First-principles data

the Sc-Zn compound ScZn2 in P6/mmm was studied in DFT-r2SCAN, where its bulk modulus equals 86 GPa.

Within DFT-PBEsol, Be2Ge2P3Sb in C2 is found to have a shear modulus (Hill average) of 56.42 GPa, a Young's modulus (Hill average) of 136.9 GPa, a Poisson's ratio (Hill average) of 0.213, a longitudinal speed of sound in a polycrystal of 6.112 km/s and a transverse speed of sound in a polycrystal of 3.691 km/s.

Within DFT-PBEsol, TiTe2 (titanium(IV) telluride) in Fdd2 is found to have a density of states within about 0.4 eV of the Fermi level of 0.554 states/eV per atom.

the Ag-Co-Al compound AgCo2Al3 in P4/mmm was studied in DFT-PBEsol, where its density of states within about 0.2 eV of the Fermi level equals 0.515 states/eV per atom, its shear modulus (Hill average) equals 67.73 GPa, its Young's modulus (Hill average) equals 176.7 GPa, its elastic constant C11 equals 262.9 GPa, its elastic constant C12 equals 90.91 GPa and its elastic constant C13 equals 129.1 GPa.

In6PAs5 in P-4m2 was studied in DFT-r2SCAN (remark: doubtful: two programs disagree under PBEsol), where its lattice thermal conductivity along the c axis at 300 K equals 18.71 W/(m K).

InP2O4Br in P4/mmm was studied in DFT-PBEsol, where its energy of formation equals -1.0 eV/atom.

Within mBEEF, ZrPt2Ag in P4/mmm is found to have an energy of formation of -0.8 eV/atom.

Within DFT-r2SCAN, the Mg-Ag-Pt-Zn compound MgAgPtZn in F-43m is found to have a volume of 16 Å³/atom.

Within DFT-HSE06, InGa4AlP6 (indium gallium aluminum phosphide) in P3m1 (remark: without LO-TO splitting) is found to have a top optical phonon of 466 cm-1.

ZnGa2Se4 in P-42m was studied in r2SCAN50, where its calculated smallest direct gap equals 4.737 eV. In experiments on ZnGa2Se4 (defective stannite, I-42m), the band gap is 2.32 eV (single crystal, 298 K, optical absorption).

NaLaLi2Cl6 in R3 was studied in DFT-PBEsol, where its elastic constant C44 equals 10.27 GPa, its highest zone-centre vibration of the computed cell equals 279.2 cm⁻¹, its Poisson's ratio (Hill average) equals 0.302, its longitudinal speed of sound in a polycrystal equals 3.519 km/s, its transverse speed of sound in a polycrystal equals 1.875 km/s and its elastic Debye temperature equals 218.6 K.

SrBeSbH in P3m1 was studied in DFT-PBEsol, where its elastic constant C13 equals 24.83 GPa, its elastic constant C33 equals 79.15 GPa, its elastic constant C44 equals 42.93 GPa, its Poisson's ratio (Hill average) equals 0.183, its longitudinal speed of sound in a polycrystal equals 4.723 km/s and its transverse speed of sound in a polycrystal equals 2.942 km/s.

HfZrSnC (hafnium zirconium tin carbide) in P-3m1 was studied in r2SCAN+SOC, where its volume equals 18 Å³/atom.

rhombohedral BFO in R3c (-1.5% uniaxial strain parallel to [0001]) was studied in DFT-HSE06, where its lattice constant a equals 5.587 Å, its lattice constant c equals 13.77 Å, its density equals 8.372 g/cm³, its mean distance to the nearest neighbour equals 2.006 Å, its shortest distance from Bi to its first shell of neighbours equals 2.244 Å and its longest distance from Bi to its first shell of neighbours equals 2.530 Å. In experiments on unstrained BiFeO3 (rhombohedral R3c), the density is 8.33 g/cm³ (powder, X-ray density, XRD Rietveld). In experiments on unstrained BiFeO3 (rhombohedral distorted perovskite, R3c), a = 5.582, c = 13.869 Å (300 K, hexagonal setting, X-ray powder diffraction refinement).

MgCd2Se3 (magnesium cadmium selenide) in Cmc21 ((001) in-plane biaxial strain of -2%) was studied in DFT-HSE06, where its calculated smallest direct gap equals 2.196 eV, its energy relative to the unstrained cell equals 6.019 meV/atom and its mean in-plane stress, positive in tension equals -1.741 GPa.

Within DFT-PBEsol, CsK2Au3Bi2 in R-3m is found to have an elastic constant C13 of 14.54 GPa, an elastic constant C33 of 35.37 GPa, an elastic constant C44 of 14.43 GPa, a Poisson's ratio (Hill average) of 0.274, a longitudinal speed of sound in a polycrystal of 2.102 km/s and a transverse speed of sound in a polycrystal of 1.173 km/s.

Fe3CuNi2Ge2 (iron copper nickel germanide) in Fmmm was studied in PET-OMat-S (machine-learned potential), where its shear modulus (Hill average) equals 53.38 GPa, its Young's modulus (Hill average) equals 142.1 GPa, its Poisson's ratio (Hill average) equals 0.331, its longitudinal speed of sound in a polycrystal equals 4.949 km/s, its transverse speed of sound in a polycrystal equals 2.490 km/s and its elastic Debye temperature equals 364.1 K.

Within DFT-r2SCAN, Cs2MoOF5 in I4mm ((001) in-plane biaxial strain of -1.2%) is found to have a largest spin moment on one atom of 0.534 μB, an energy relative to the unstrained cell of 0.462 meV/atom and a mean in-plane stress, positive in tension of -0.302 GPa.

In4SiGe3O14 in P1 was studied in DFT-HSE06 (remark: doubtful: the cell and its end members may not have kept one structure), where its energy of mixing from In2Si2O7 and In2Ge2O7 in the P21/c structure equals 3.533 meV/atom.

the Ti-Cu-Pd compound Ti2CuPd5 in I4/mmm was studied in EAM (force field), where its lowest optical phonon at the zone centre (negative if imaginary) equals 54.48 cm⁻¹.

BiMoN3 in Cmcm was studied in DFT-HSE06, where its volume equals 14 Å³/atom.

CsTlTiF6 in P312 was studied in DFT-PBEsol (remark: without LO-TO splitting), where its top optical phonon equals 572 cm-1.

Within DFT (LDA), ZnCd2HgSe4 (zinc cadmium mercury selenide) in Cm is found to have a shear modulus (Hill average) of 17.83 GPa, a Young's modulus (Hill average) of 48.54 GPa, a highest zone-centre vibration of the computed cell of 209.0 cm⁻¹, a Poisson's ratio (Hill average) of 0.361, a longitudinal speed of sound in a polycrystal of 3.581 km/s and a transverse speed of sound in a polycrystal of 1.668 km/s.

Cu3AsS4 in P-43m (+2.4% equibiaxial strain in (001), other strain components zero) was studied in DFT-HSE06 (remark: doubtful), where its calculated smallest direct gap equals 0.778 eV. Experiment gives unstrained Cu3AsS4 (Pmn21) a smallest direct gap of 1.44 eV (optical and photocurrent spectra).

Zr2Ru3Sn in P-3m1 was studied in DFT-PBEsol, where its bulk modulus equals 208 GPa.

Within r2SCAN+rVV10, TaRuBi in F-43m is found to have a calculated band gap of 0.9 eV.

Al4GeHfO10 in Amm2 was studied in DFT-r2SCAN, where its volume equals 10 Å³/atom.

Ga2Al2Te3S3 in Cm was studied in rSCAN (remark: doubtful: it includes the strain energy of another functional's geometry), where its energy of mixing from GaAlS3 and GaAlTe3 in the Cmc21 structure equals 47.74 meV/atom.

Within PBEsol+D3(BJ), Al2AsSb in Pmn21 is found to have a mean electron mass of 0.34 m_e.

Within EAM (force field), omega-phase niobium metal (remark: without LO-TO splitting) is found to have a top optical phonon of 120 cm-1.

BaMnN3 in Cmcm was studied in DFT-HSE06, where its volume equals 14 Å³/atom.

Within DFT-r2SCAN, LiInRuH6 in P312 is found to have a lowest optical phonon at the zone centre (negative if imaginary) of 81.59 cm⁻¹, a mean electronic relative permittivity of 4.928, a long-wavelength refractive index (mean over directions) of 2.220 and a birefringence (extraordinary less ordinary index) of -0.516.